Simulation summary

CaV2O6 (calcium metavanadate) in No. 12, uniaxially strained by +1% along [001]
functional: DFT-PBEsol
average volume per atom: 14.7 Å3/atom

westerveldite (iron monoarsenide)
functional: DFT-PBE
average volume per atom: 13.5 Å3/atom
experiment: volume = 13.82 Å³/atom (diffraction)

CsCl-type AuY
functional: PET-OMAD-S (machine-learned potential)
average volume per atom: 22.3 Å3/atom
experiment: volume = 22.54 Å³/atom (diffraction)

Sr2LaTaO6 in P4/mmm
functional: DFT-r2SCAN
average volume per atom: 16.2 Å3/atom

SiZrO4 in I-4m2, -3.6% biaxial strain in the (001) plane
functional: rigid-ion Morse (force field)
remark: doubtful: it relaxed to a cell whose proportions differ from the given one's by over 8%
average volume per atom: 11.4 Å3/atom
experiment: unstrained SiZrO4 (I41/amd): volume = 10.86 Å³/atom (diffraction)

In2AsP in No. 115, ε_biax = -2.4% in the (001) plane
functional: DFT-PBEsol
average volume per atom: 26.1 Å3/atom

WVO4 in P21/c, spins ferromagnetic
functional: DFT-PBE
average volume per atom: 11.0 Å3/atom

HgMgS2 in P3m1, -1% uniaxial strain along [0001]
functional: SevenNet-l3i5 (machine-learned potential)
average volume per atom: 25.0 Å3/atom

Fe5Co4Pt2Ni3 in P4mm, +1.5% uniaxial strain along [001]
functional: DFT-PBE
average volume per atom: 12.1 Å3/atom

MgZn5O6 in Cm, -1.2% uniaxial strain along [100]
functional: MACE-MPA-0+D3(BJ) (machine-learned potential)
average volume per atom: 12.1 Å3/atom

Sn5CdS6 in No. 6, ε_biax = +0.75% in the (010) plane
functional: r²SCAN+rVV10
average volume per atom: 23.9 Å3/atom

AlFe2Mn in No. 139
functional: DFT (LDA)
remark: doubtful
average volume per atom: 10.6 Å3/atom

HfTiO4 in P21
functional: PET-OMat-S+D3(BJ) (machine-learned potential)
average volume per atom: 10.6 Å3/atom

titanium(IV) oxide(B)
functional: DFT (LDA)
average volume per atom: 11.5 Å3/atom
experiment: TiO2 (P42/mnm): volume = 10.41 Å³/atom (diffraction)

wurtzite CdS in P63mc, +1.2% biaxial strain in the (0001) plane
functional: PET-MAD-S 1.6+D3(BJ) (machine-learned potential)
average volume per atom: 25.2 Å3/atom
experiment: unstrained CdS (P63mc): volume = 25.12 Å³/atom (diffraction)

InGaAsP in Pmm2
functional: TPSS
average volume per atom: 24.7 Å3/atom